When cubic AlNaRbCsH₆ in No. 216 (+1% biaxial strain in the (001) plane) is calculated with HSE06, the calculated direct gap Eg,dir is 3.555 eV.
We ran OFR2 on monoclinic CH₄ in No. 15 and found that its calculated direct gap Eg,dir is 7.882 eV.
We ran DD-r2SCANH on orthorhombic SnMgO₃ in No. 62 and found that its calculated direct gap Eg,dir is 5.314 eV.
When orthorhombic SnGe₂Si₅ in No. 25 is calculated with PBEsol, the calculated direct gap Eg,dir is 0.297 eV.
We ran r²SCAN on tetragonal CaSrSe₆ in No. 81 and found that its calculated direct gap Eg,dir is 1.486 eV.
We ran HSE06 on cubic Ge₃As₄ in No. 215 (on the lattice of Sn3As4) and found that its calculated direct gap Eg,dir is 0.354 eV.
We ran HSE06 on tetragonal HgCdS₂ in No. 115 and found that its calculated direct gap Eg,dir is 1.143 eV.
When rhombohedral Al₂In₃As₅ in No. 160 (+1.5% uniaxial strain along [0001]) is calculated with evGW0@r2SCAN, the calculated direct gap Eg,dir is 0.965 eV.
We ran HSE06 on rhombohedral CaSrS₂ in No. 166 and found that its calculated direct gap Eg,dir is 4.125 eV.
We ran HSE06 on rhombohedral ZnMg₄O₅ in No. 166 (-1.6% biaxial strain in the (0001) plane) and found that its calculated direct gap Eg,dir is 5.449 eV.
When Ba2AgAs in Fm-3m (on the lattice of Sr2AgAs) is calculated with HSE03, the calculated direct gap Eg,dir is 0.597 eV.
When rhombohedral HgCd₄SSe₄ in No. 160 (+1.6% biaxial strain in the (0001) plane, other dimensions held) is calculated with HSE06, the calculated direct gap Eg,dir is 0.900 eV, the total energy per atom referenced to zero strain is 5.261 meV atom⁻¹ and the average in-plane stress (tensile positive) is 1.796 GPa.
We ran HSE06 on LN-type SnZnO₃ (+1.5% uniaxial strain along [0001]) and found that its calculated direct gap Eg,dir is 3.054 eV. In the lab, unstrained SnZnO3 (R3c) shows a band gap of 3.4 eV.
When LiYOSe in R3m is calculated with HSE06, the calculated direct gap Eg,dir is 3.010 eV.
We ran optB86b-vdW on B2Cl3I3 in Pm (at 4.5 GPa) and found that its calculated direct gap Eg,dir is 2.373 eV.
We ran GW (G0W0@HSE06) on tetragonal TaNaF₆ in No. 132 and found that its calculated direct gap Eg,dir is 11.23 eV.
We ran HSE06 on tetragonal CdZn₂BeSe₄ in No. 111 and found that its calculated direct gap Eg,dir is 2.458 eV.
When trigonal AlGa₃P₂As₂ in No. 156 (+2.4% uniaxial strain along [1-100], other dimensions held) is calculated with r2SCAN50, the calculated direct gap Eg,dir is 3.841 eV.
We ran RS-DDH on trigonal IrCsO₂ in No. 164 and found that its calculated direct gap Eg,dir is 3.051 eV.
We ran HSE06 on orthorhombic Ga₂AsSb in No. 25 (on the lattice of Al2AsSb) and found that its calculated direct gap Eg,dir is 0.439 eV. As measured, unstrained GaAs0.5Sb0.5 (alloy, F-43m) has a band gap of 0.81 eV.
We ran rVV10 on SO3 in P21/c and found that its calculated direct gap Eg,dir is 4.833 eV.
When monoclinic Ga₂AlAsO₇ in No. 8 (on the lattice of AlGa2PO7) is calculated with optB88-vdW, the calculated direct gap Eg,dir is 3.554 eV.
When kesterite SnZnAg₂S₄ is calculated with HSE06, the calculated direct gap Eg,dir is 1.732 eV.
We ran HSE06 on tetragonal Li₂RbCsTe₂ in No. 99 and found that its calculated direct gap Eg,dir is 3.053 eV, its reciprocal of the direction-averaged inverse hole effective mass is 0.742 m₀, its Hill shear modulus is 9.84 GPa, its aggregate Young's modulus Y (VRH) is 24.66 GPa, its C11 is 34.23 GPa and its C12 is 8.75 GPa.
When monoclinic WMo₂Se₆ in No. 8 (at 1 GPa) is calculated with M06-SX, the calculated direct gap Eg,dir is 1.803 eV.
We ran optB86b-vdW on rhombohedral Sn₃TiS₈ in No. 166 and found that its calculated direct gap Eg,dir is 0.596 eV.
When double perovskite Ba2CdWO6 in Fm-3m is calculated with QSGW, the calculated direct gap Eg,dir is 5.769 eV.
When Cu2InGaO4 in C2/m is calculated with LC-ωPBE+SOC, the calculated direct gap Eg,dir is 7.654 eV.
We ran HSE06 on Ba2ZrSnO6 in P4/mmm and found that its calculated direct gap Eg,dir is 4.359 eV. As measured, BaZr0.5Sn0.5O3 (alloy, Pm-3m) has a band gap of 4.2 eV (UV-vis diffuse reflectance at room temperature).
When Na3LuBrCl5 in P1 is calculated with HISS, the calculated direct gap Eg,dir is 6.853 eV, the reciprocal of the direction-averaged inverse hole effective mass is 2.418 m₀, the Hill shear modulus is 10.10 GPa, the aggregate Young's modulus Y (VRH) is 26.18 GPa, the isotropic Poisson ratio (VRH) is 0.295 and the longitudinal sound speed in the polycrystalline material is 3.364 km/s.
When MgLa2SiO6 in R-3 is calculated with r2SCAN50+SOC, the calculated direct gap Eg,dir is 8.845 eV.
When MgGeS3 in R-3 is calculated with HSE06, the calculated direct gap Eg,dir is 2.080 eV and the reciprocal of the direction-averaged inverse hole effective mass is 0.630 m₀.